crystal & symmetry & method & cell volume per atom [Å³ per atom] & lab value \\
\hline
Mo$_{2}$O$_{6}$·H$_{2}$O & #4 & r²SCAN+rVV10 & 10.9 & - \\
BaSiS$_{3}$ & #62 & r²SCAN+rVV10 & 24.1 & - \\
RhCaGeH & #129 & r²SCAN & 16.6 & - \\
NbTiScO$_{6}$ & #77 & r²SCAN & 11.4 & - \\
rock-salt tin telluride & - & vdW-DF-cx & 31.4 & volume = 31.45 Å³/atom (diffraction) \\
ThRb$_{2}$F$_{6}$ & #189 & r²SCAN+rVV10 & 16.9 & volume = 17.29 Å³/atom (diffraction) \\
HgCrO$_{4}$ (mercuric chromate) & #31 & r²SCAN+rVV10 & 14.0 & - \\
ordered Rb$_{0.5}$Na$_{0.5}$ZnP & #51 & r²SCAN+rVV10 & 23.2 & - \\
Zn$_{2}$Li$_{3}$SbO$_{6}$ & #12 & r²SCAN & 9.6 & - \\
InCuGe$_{2}$P$_{4}$ & #7 & r²SCAN & 20.6 & - \\
Ti$_{3}$Sc$_{2}$CN$_{4}$ & #166 & GGA-PBEsol & 10.1 & - \\
HfI$_{2}$ & #11 & r²SCAN+rVV10 & 32.0 & - \\
Pb$_{2}$Cs$_{2}$Si$_{4}$O$_{11}$ & #1 & r²SCAN & 17.5 & - \\
SnPtSe & #31 & r²SCAN+rVV10 & 21.6 & - \\
LuScPtAu & F-43m & r²SCAN & 19.6 & - \\
SnNH$_{2}$Br & #71 & optB86b-vdW & 19.1 & - \\
Ni$_{2}$CaGe$_{2}$ & #164 & r²SCAN & 18.3 & - \\
wurtzite-stannite CZTS & - & r²SCAN+rVV10 & 19.6 & Cu2ZnSnS4 (I-4): volume = 20.02 Å³/atom (293 K, diffraction) \\
Zr$_{2}$CN & #166 & r²SCAN & 12.6 & - \\
KBiS$_{2}$ (potassium bismuth sulfide) & #194 & r²SCAN+rVV10 & 26.9 & KBiS2 (R-3m): volume = 27.18 Å³/atom (293 K, diffraction) \\
Cd$_{2}$LaSi$_{2}$ & #139 & r²SCAN & 21.9 & - \\
As$_{2}$Te$_{2}$Se & #166 & vdW-DF-cx & 25.8 & - \\
Ca$_{2}$Tl$_{4}$O$_{3}$ & #164 & r²SCAN & 21.0 & - \\
ordered TlBa$_{0.5}$Sr$_{0.5}$F$_{3}$ & #99 & HSE & 21.6 & - \\
Zn$_{3}$Sr$_{3}$Sb$_{4}$ & #220 & r²SCAN+rVV10 & 26.3 & - \\
ordered Sr$_{1.5}$Ca$_{1.5}$PN & #155 & GGA-PBEsol & 22.6 & - \\
Zr6FeSe2 & P-62m & r²SCAN & 19.5 & - \\
PtAg$_{2}$Br$_{6}$ & #147 & r²SCAN+rVV10 & 27.7 & - \\
Be2TiN2 & P-3m1 & r²SCAN & 7.6 & - \\
Cs2GeTe2S & P-1 & r²SCAN+rVV10 & 39.7 & - \\
SnRuPa & #216 & r²SCAN & 23.4 & - \\
InOsKH$_{6}$ & #216 & r²SCAN & 10.2 & - \\